{"formula": "KLi2PO3S", "sg": "Cm", "xc": "M05-2X", "theoretical band gap [eV]": 8.65}
{"formula": "Rh3Co", "sg": "Pm-3m", "xc": "r2SCAN+SOC", "theoretical band gap [eV]": 0.00}
{"formula": "Ba2CN2BrCl", "sg": "Cm", "xc": "HSE06", "theoretical band gap [eV]": 5.06}
{"formula": "H2AsPZrO6", "sg": "P3m1", "xc": "HLE17", "theoretical band gap [eV]": 4.64}
{"formula": "Ru7Al", "sg": "Fm-3m", "xc": "HSE06", "theoretical band gap [eV]": 0.00}
{"formula": "BaCaS2", "sg": "R-3m", "case": "-0.8% biaxial strain in the (0001) plane", "xc": "r2SCAN", "theoretical band gap [eV]": 2.49}
{"formula": "Sc5Co4Fe", "sg": "P4/mmm", "xc": "LDA", "theoretical band gap [eV]": 0.00}
{"formula": "B1 potassium bromide", "xc": "PBEsol", "theoretical band gap [eV]": 4.33, "lab value": "band gap = 7.6 eV"}
{"formula": "AlGaP2O8", "sg": "C2", "xc": "r2SCAN+D3(BJ)-ATM", "theoretical band gap [eV]": 5.78}
{"formula": "CsKNaLuF6", "sg": "I-4", "xc": "SG4", "theoretical band gap [eV]": 5.90}
{"formula": "Pb2BiI", "sg": "R-3m", "xc": "MS2", "theoretical band gap [eV]": 0.00}
{"formula": "Ni5In", "sg": "P-62m", "xc": "HSE06", "theoretical band gap [eV]": 0.00}
{"formula": "SrAg2Si2", "sg": "I4/mmm", "case": "on the lattice of SrAg2Zn2", "xc": "PBEsol+D3", "theoretical band gap [eV]": 0.00}
{"formula": "Ca4CuZn", "sg": "P4/mmm", "case": "on the lattice of Ca4AuZn", "xc": "HSE06", "theoretical band gap [eV]": 0.00}
{"formula": "K3ClBr2", "sg": "P-3m1", "xc": "r2SCAN", "theoretical band gap [eV]": 5.15}
{"formula": "Pb2FeNbO6", "sg": "Fm-3m", "xc": "WC", "remark": "not the ground state; doubtful: the gap is so narrow that the bands may be crossed or inverted", "theoretical band gap [eV]": 0.11, "lab value": "PbFe0.5Nb0.5O3 (perovskite, Cm): band gap = 2.67 eV (ceramic)"}